According to r2SCAN, AlBO3 [C2/c] has a volume of 8 Å³ per atom. Measurements on AlBO3 (R-3c) find a volume of 7.91 Å³/atom (diffraction).

According to r2SCAN+rVV10, orthorhombic AuCAs [Cmcm] has a formation energy of 0.2 eV per atom.

According to r2SCAN, orthorhombic ZrOsB$_2$ [Pnma] has a bulk modulus of 260 GPa.

At the HSEsol level, cubic Fr2AgGaF6 [Fm-3m] shows a net magnetic moment of 0.0 μB per atom.

According to r2SCAN, a (0001)-oriented surface of trigonal ZrNb$_3$Fe$_8$ [P3m1] has a surface energy of 2.5 J/m².

At the vdW-DF3-opt2 level, trigonal GeSbTe [P$\bar{3}$m1] shows a net magnetic moment of 0.0 μB per atom.

At the r2SCAN level, orthorhombic BaTaAg [Cmmm] shows a volume of 30 Å³ per atom.

According to r2SCAN, Fe2PdAg [P4/nmm] (remark: the magnetic order is undecided) has a largest atomic moment of 3.16 μB, a magnetisation of 0.00 T, a size of the spin polarisation at Fermi level of 0.00 % and a lead of parallel spins over the best other order of -3 meV per magnetic atom.

At the r2SCAN+rVV10 level, tetragonal ZnGa(CN$_2$)N [P$\bar{4}$2$_1$m] shows a volume of 12 Å³ per atom.

According to r2SCAN, Sc2B3N5 [P21] has a volume of 11 Å³ per atom.

At the r2SCAN level, NaAgFe2S4 [Pc] shows an energy above competing phases of 11 meV/atom and a cohesive energy of 3.80 eV/atom.

At the r2SCAN+rVV10 level, tetragonal MnInAlSe$_4$ [I$\bar{4}$] shows a formation energy of -0.9 eV per atom.